Computed values

Compound & Space group & Case & Functional & Remark & Result & expt. \\
\hline
Ca$_{2}$TiPbO$_{6}$ & P4/mmm, No. 123 & - & DFT-PBE & - & E$_{form}$ -2.20 eV/atom & - \\
Cd$_{2}$TiSnO$_{6}$ & R3, No. 146 & - & DFT-HSE06 & - & computed band-gap energy 3.75 eV & - \\
InGaNAs & R3m & - & PBE+D3 & - & density of states within about 0.2 eV of the Fermi energy 0.325 states/eV per atom & - \\
SbFeO$_{3}$ & P4mm, No. 99 & - & DFT-PBEsol & not the ground state; doubtful & nearest-neighbor distance averaged over all atoms 1.963 Å & - \\
2H-Si & - & (0001)-plane biaxial strain: +1.2% & DFT (LDA) & - & strain energy 4.019 meV per atom; mean in-plane normal stress in the tension-positive convention 2.675 GPa & - \\
CdBe4S3Se2 & R3m & - & PET-MAD-S 1.6 (machine-learned potential) & - & bulk modulus B$_{0}$ 76 GPa & - \\
ZnSO$_{4}$ & F$\bar{4}$3m, No. 216 & under an applied pressure of 1.5 GPa & DFT-r2SCAN & - & computed band-gap energy 5.46 eV & - \\
MnMoB2 & I-4m2, no. 119 & - & DFT (LDA) & - & magnetization M 0.41 Bohr magnetons per atom & - \\
CaIn$_{2}$ & P6$_{3}$/mmc, No. 194 & (0001)-plane biaxial strain: +1.2% & DFT-r2SCAN & - & out-of-plane strain normal to (0001) -0.535 % & - \\
Ta3Ge2Si4 & C2 & - & PET-OMat-S (machine-learned potential) & - & bulk modulus B$_{0}$ 171 GPa & - \\
zinc-blende AlAs & F$\bar{4}$3m, No. 216 & - & PET-OMat-S (machine-learned potential) & - & mean atomic volume 23.6 Å3/atom & volume 22.67 Å³/atom (diffraction) \\
Ge$_{3}$N$_{4}$ & I$\bar{4}$3d, No. 220 & uniaxial strain ε = -1.2% along [110] & DFT-PBEsol & - & calculated density 5.784 g/cc; nearest-neighbor distance averaged over all atoms 1.844 Å; smallest first-neighbour distance of nitrogen 1.842 Å; longest N–neighbour distance in the first coordination sphere 1.849 Å; average Poisson strain 0.340 % & unstrained Ge3N4 (rhombohedral, R-3): density 5.25 g/cm³ (pycnometry) \\
As$_{3}$SbSeTe$_{5}$ & Cm, No. 8 & - & DFT-PBE & - & E$_{form}$ -0.05 eV/atom & - \\
Ge$_{2}$SSe & P4/mmm, No. 123 & - & DFT-PBEsol & - & E$_{form}$ -0.26 eV/atom & - \\
PtPdSi$_{2}$ & Pmn2$_{1}$, No. 31 & uniaxial strain ε = +2.4% along [100] & DFT-PBEsol & - & mean atomic volume 14.8 Å3/atom & - \\
PtPdIn$_{2}$ & C2/m, No. 12 & constrained to the PtPdCd$_{2}$ lattice & DFT-PBEsol & - & density of states within about 0.2 eV of the Fermi energy 0.306 states/eV per atom; Fermi-surface average of v$_{F}$ 9.140 10⁵ m/s & - \\
SnCdS$_{2}$ & P4/mmm, No. 123 & - & DFT-PBE & - & stiffness matrix element C13 29.38 GPa; stiffness matrix element C33 121.9 GPa; stiffness matrix element C44 22.40 GPa; ν (Hill average) 0.288; polycrystalline longitudinal sound velocity 4.336 km/s; v$_{t}$ (polycrystal) 2.365 km/s & - \\
ordered HfTe0.5Se0.5S & - & two-dimensional crystal & DFT-r2SCAN & - & electron affinity χ 4.91 eV & - \\
In2GaAs3 & P3m1 & +3% biaxial strain in the (0001) plane & DFT-PBEsol & - & strain energy 16.61 meV per atom; mean in-plane normal stress in the tension-positive convention 3.242 GPa & - \\
Li & Im-3m & - & DFT-PBE & - & mean atomic volume 20.2 Å3/atom & volume 21.05 Å³/atom (20 K, diffraction) \\
Hf$_{2}$VSe$_{6}$ & P$\bar{3}$m1, No. 164 & - & vdW-DF & doubtful & E$_{form}$ -1.13 eV/atom & - \\
Pd$_{3}$In$_{2}$ & R$\bar{3}$m, No. 166 & constrained to the Li$_{3}$In$_{2}$ lattice & DFT (LDA) & - & density of states within about 0.2 eV of the Fermi energy 0.445 states/eV per atom & - \\
GeSi$_{5}$C$_{6}$ & P3m1, No. 156 & - & DFT-PBEsol & - & calculated density 3.722 g/cc; nearest-neighbor distance averaged over all atoms 1.893 Å; lattice parameter a 3.105 Å; unit cell dimension c 15.24 Å; average distance from the Ge site to its 4 nearest neighbors 1.940 Å & - \\
MgZnGe$_{2}$O$_{6}$ & R3, No. 146 & uniaxial strain ε = +1.2% along [11$\bar{2}$0] & DFT (LDA) & - & computed band-gap energy 2.88 eV & - \\